Crystal & Symmetry & lab value & Method & V/N [A^3/atom] \\
\hline
InAlSe3 & R3m & - & r2SCAN meta-GGA & 26.2 \\
BaTeI & C2/m & - & r2SCAN meta-GGA & 40.1 \\
antiperovskite Li3OBr & Pm-3m & volume = 13.35 Å³/atom (diffraction) & r2SCAN+rVV10 & 12.2 \\
Zr2AlC MAX phase & - & - & r2SCAN meta-GGA & 17.4 \\